Calculated properties

DFT-PBE predicts that a (11-20) film of ScInN2 (about 8 Å thick ({110} on the underlying cubic axes)) has an ionization potential of 3.91 eV.

Measurements on SnSe (orthorhombic (GeS-type, Pnma)) find an ionisation energy of 4.92 eV ((100) face, XPS secondary cut-off). rev-vdW-DF2 predicts that a sheet of alpha-SnSe in Pnma (1 layer) has an ionization potential of 4.49 eV.

DFT-r2SCAN gives the (10-11) surface of CaAl2Si2-type BaCd2As2 in P-3m1, No. 164 (t_film = 13.9 Å) an ionization potential of 4.52 eV.

RPBE gives the (11-20) surface of cadmium zinc selenide CdZnSe2 in R3m, No. 160 (t_film = 16.8 Å) an ionization potential of 5.58 eV.

DFT (LDA) gives the (001) surface of rock-salt YN in Fm-3m, No. 225 (t_film = 12.3 Å) an ionization potential of 3.56 eV.

PBE+D3(BJ) predicts that an atomically thin sheet of SrPbBr2I2 in C2/m, No. 12 (1-layer-thick film) has an ionization potential of 6.63 eV.

DFT-PBEsol gives the (101) surface of Bi2O2Te in I4/mmm, No. 139 (t_film = 3.8 Å) an ionization potential of 4.65 eV.

DFT-PBEsol gives the (010) surface of SiGe2N4 in P2_1/m, No. 11 (t_film = 7.6 Å) an ionization potential of 5.92 eV.

DFT (LDA) gives a (11-20) film of SrPbCl4 (about 8 Å thick ({110} on the underlying cubic axes), with Ge for the outermost Pb) an ionization potential of 6.44 eV.

DFT-r2SCAN gives the (001) surface of Hf2N2O in C2/c (7.2 Å film) an ionization potential of 7.38 eV.

DFT (LDA) gives an atomically thin sheet of AgNO2 in Imm2, No. 44 (3 layers thick) an ionization potential of 6.65 eV.

DFT (LDA) predicts that the (11-20) surface of NaYAsBr in R3m (4.1 Å film) has an ionization potential of 4.46 eV.

DFT-PBEsol gives the (11-20) surface of Cd2Mn3Te5 in R3m (4.5 Å film) (remark: not the ground state) an ionization potential of 4.60 eV.

PBEsol+D3(BJ) gives the (11-20) surface of Ga2NAs in P3m1, No. 156 (t_film = 3.6 Å) an ionization potential of 5.24 eV.

PBE+D3(BJ) gives a sheet of HfSe2 in P63/mmc (3 layers) an ionization potential of 5.87 eV.

DFT (LDA) predicts that the (100) surface of LiSbF2Br2 in Pmn2_1, No. 31 (t_film = 3.9 Å) has an ionization potential of 7.01 eV.